Task: estimate the GFN1-xTB (tight binding) result for ordered Ta0.25Nb0.75Se2 in P2/m (biaxially strained by +1% in the (100) plane).
Answer: cell volume per atom 19 Å^3/atom

Q: What does GGA-PBEsol give for Nb2WMo2 in R-3m (-3% biaxial strain in the (0001) plane)?
A: The cell volume per atom is 16 Å^3/atom.

Task: estimate the GGA-PBEsol result for TiAl5 in P-3m1.
Answer: cell volume per atom 16 Å^3/atom

Q: What does PET-OMAD-S (machine-learned potential) give for Ba2CuTe3 in P-6 (under 6 GPa)?
A: The cell volume per atom is 35 Å^3/atom.

Task: estimate the GGA-PBEsol result for HfSn3Se8 in Pm-3m (under 2 GPa).
Answer: cell volume per atom 24 Å^3/atom

Task: estimate the GGA-PBEsol result for ordered Mg0.25Hg0.75O in Pm.
Answer: cell volume per atom 16 Å^3/atom

Q: What does GGA-PBEsol give for Mo3CrN4 in C2/m (at 10 GPa)?
A: The cell volume per atom is 9 Å^3/atom.

Q: What does rev-vdW-DF2 give for pyrite-type platinum diarsenide?
A: The cell volume per atom is 19 Å^3/atom.
When it is measured, the volume is 17.70 Å³/atom (diffraction).